1. PbHfSi2O8 (Pmma, No. 51): G₀W₀@r2SCAN bandgap calculated with G0W0 3.59 eV
2. ordered GeSe0.5S0.5 (Pmc2_1, No. 26): G₀W₀@r2SCAN bandgap calculated with G0W0 1.73 eV; vs experiment: GeSe0.5S0.5 (alloy, Pnma): band gap = 1.28 eV (optical absorption)
3. ZnInAlSe4 (I-4): G₀W₀@r2SCAN bandgap calculated with G0W0 2.82 eV
4. cesium magnesium chloride (CsMgCl3) (P6_3/mmc, No. 194): G₀W₀@r2SCAN bandgap calculated with G0W0 8.58 eV; vs experiment: band gap = 8.5 eV